## NbW$_{2}$S$_{6}$, free-standing 2D crystal
r²SCAN results
cell parameter a: 3.250 angstrom
cell parameter along the b axis: 16.92 angstrom
geometric thickness (center to center of the outermost atoms): 3.115 angstrom

## antifluorite K2PtCl6 (#225), point defect Sr_K, 1 out of 8
GGA-PBEsol results
cell parameter a: 9.625 angstrom
average distance from the dopant site to its 12 nearest neighbors: 3.276 angstrom
change in average atomic volume: -2.635 %

## HfZr$_{2}$TiO$_{8}$ (No. 82), vanadium replacing Ti, 1-in-4 replacement
r²SCAN results
cell parameter a: 5.025 angstrom
c: 10.45 angstrom
average distance from the dopant site to its 4 nearest neighbors: 1.826 angstrom
change in average atomic volume: -0.010 %

## parkerite-type Rh$_{3}$Bi$_{2}$S$_{2}$
GGA-PBEsol results
cell parameter a: 11.28 angstrom
cell parameter along the b axis: 8.307 angstrom
c: 7.908 angstrom
∠(a, c) of the conventional cell: 133.3 deg
expt.: a = 11.291, b = 8.378, c = 7.942 Å (parkerite-type monoclinic, room-temperature phase, 293 K, single crystal XRD, on the paper's own axes)

## Ti$_{4}$Nb$_{3}$Al$_{9}$ (No. 123), vanadium replacing Ti (site 3 of 3), 1-in-8 replacement
r²SCAN results
cell parameter a: 5.604 angstrom
c: 8.177 angstrom
average distance from the dopant site to its 12 nearest neighbors: 2.799 angstrom
change in average atomic volume: -0.778 %

## BiRuO$_{3}$ (No. 161), Mg replacing Bi ($\mathrm{Mg_{Bi}}$), 1-in-6 replacement
GGA-PBE results
cell parameter a: 5.670 angstrom
c: 13.22 angstrom
average distance from the dopant site to its 6 nearest neighbors: 2.214 angstrom
change in average atomic volume: -0.691 %

## CoNiGeSi (No. 31), Ga replacing Co ($\mathrm{Ga_{Co}}$), with 25% gallium
GGA-PBEsol results
cell parameter a: 3.456 angstrom
cell parameter along the b axis: 5.193 angstrom
c: 5.687 angstrom
average distance from the dopant site to its 10 nearest neighbors: 2.603 angstrom
change in average atomic volume: 4.410 %

## In3P2As (P-3m1), Si substituting for P, 1 in 8
r²SCAN results
cell parameter a: 3.935 angstrom
c: 9.675 angstrom
average distance from the dopant site to its 6 nearest neighbors: 2.801 angstrom
change in average atomic volume: 0.613 %

## Hf$_{2}$Mo$_{2}$C$_{3}$ (No. 160), W replacing Mo ($\mathrm{W_{Mo}}$) (3-fold site), 1-in-8 replacement
GGA-PBEsol results
cell parameter a: 3.121 angstrom
c: 30.45 angstrom
average distance from the dopant site to its 3 nearest neighbors: 2.115 angstrom
change in average atomic volume: 0.014 %

## NbMoCN (No. 156)
GGA-PBE results
cell parameter a: 2.950 angstrom
c: 11.48 angstrom

## Hf4CN2 (I-4m2)
r²SCAN results
cell parameter a: 4.547 angstrom
c: 9.178 angstrom

## SnGeSi$_{3}$ (No. 160), P replacing Si ($\mathrm{P_{Si}}$) (site 2 of 6), 1-in-18 replacement
r²SCAN results
cell parameter a: 4.050 angstrom
c: 49.25 angstrom
average distance from the dopant site to its 4 nearest neighbors: 2.441 angstrom
change in average atomic volume: -0.207 %

## Al$_{2}$PAs (No. 115), N replacing P ($\mathrm{N_{P}}$), 1-in-8 replacement
GGA-PBEsol results
cell parameter a: 3.891 angstrom
c: 5.503 angstrom
average distance from the dopant site to its 4 nearest neighbors: 1.997 angstrom
change in average atomic volume: -4.046 %

## Sn$_{2}$CGe (No. 115), N replacing C ($\mathrm{N_{C}}$), with 25% nitrogen
GGA-PBE results
cell parameter a: 3.997 angstrom
c: 5.678 angstrom
average distance from the dopant site to its 4 nearest neighbors: 2.333 angstrom
change in average atomic volume: 0.336 %

## In3GaSe2S2 (P3m1), Zn substituting for In (site 1 of 3), under -3% of biaxial strain in the (0001) plane, 1 in 12
PBE+D3(BJ) results
cell parameter a: 3.768 angstrom
c: 16.26 angstrom
average distance from the dopant site to its 4 nearest neighbors: 2.415 angstrom
change in average atomic volume: -2.450 %

## TiNbAlC (P-3m1), Zr substituting for Nb, 12.5% Zr
r²SCAN results
cell parameter a: 3.091 angstrom
c: 13.90 angstrom
average distance from the dopant site to its 3 nearest neighbors: 2.255 angstrom
change in average atomic volume: 1.112 %